Task: estimate the r²SCAN result for ScTlGeF6 (space group P312, trigonal).
Answer: volume 19 Å³ per atom

Q: What does optB86b-vdW give for NiCu3Al4 (space group P4/mmm)?
A: The volume is 13 Å³ per atom.

Task: estimate the HSE06 result for InTaO4 (space group C2/m, monoclinic) (under uniaxial strain of -0.75% in the [010] direction).
Answer: theoretical band gap 5.2 eV

Task: estimate the PBEsol result for SrCuSi (space group P6_3/mmc, hexagonal).
Answer: volume 22 Å³ per atom

Task: estimate the vdW-DF-C09 result for Y4AuZn2Al (space group R-3m, rhombohedral) (remark: doubtful: it includes the strain energy of another functional's geometry).
Answer: formation energy -0.5 eV per atom

Q: What does HSE03 give for Cu3PTe4 (space group P-43m, cubic)?
A: The density of states within about 0.2 eV of the Fermi level is 0.241 states/eV per atom.

Task: estimate the RPA@r2SCAN result for ordered Al0.5In0.5N (space group P-4m2, tetragonal).
Answer: energy of mixing from AlN and InN in the F-43m structure 59.71 meV/atom

Q: What does LDA give for K2TlAsI6 (space group R3)?
A: The theoretical band gap is 1.1 eV.

Q: What does HSE06 give for VTaNb (space group I4mm)?
A: The formation energy is 0.0 eV per atom.

Q: What does HSE06 give for CaNi2Cd (space group R-3m, rhombohedral)?
A: The bulk modulus is 56 GPa.

Q: What does PBEsol give for LaCu2Ag3 (space group P6/mmm, hexagonal)?
A: The resistivity times mean free path, ρλ (in the basal plane) is 17.59 10⁻¹⁶ Ω m², the resistivity times mean free path, ρλ (along c) is 7.145 10⁻¹⁶ Ω m², the Poisson's ratio (Hill average) is 0.350, the longitudinal speed of sound in a polycrystal is 4.049 km/s, the transverse speed of sound in a polycrystal is 1.946 km/s and the elastic Debye temperature is 246.8 K.

Q: What does PBEsol give for Cs2PbZn2S4 (space group C2/m, monoclinic)?
A: The formation energy is -0.9 eV per atom.

When HgTe (F-43m) is measured, the volume is 33.85 Å³/atom (diffraction).
Q: What does Stillinger-Weber (force field) give for HgTe (space group P4_2/mnm, tetragonal)?
A: The volume is 36 Å³ per atom.

Q: What does LDA give for La2Ru2Zn (space group Immm, orthorhombic)?
A: The theoretical band gap is 0.0 eV.

Q: What does PBEsol give for InGa5P3As3 (space group P3m1, trigonal) (remark: doubtful: the gap is so narrow that the bands may be inverted)?
A: The mean electron effective mass is 0.10 electron masses.

Q: What does r²SCAN give for WRuIrRh (space group Pmmm)?
A: The density is 16.98 g/cm³, the mean distance to the nearest neighbour is 2.702 Å, the lattice constant a is 3.808 Å, the lattice constant b is 3.834 Å, the lattice constant c is 3.887 Å and the mean distance from the Rh site to its 12 nearest neighbours is 2.717 Å.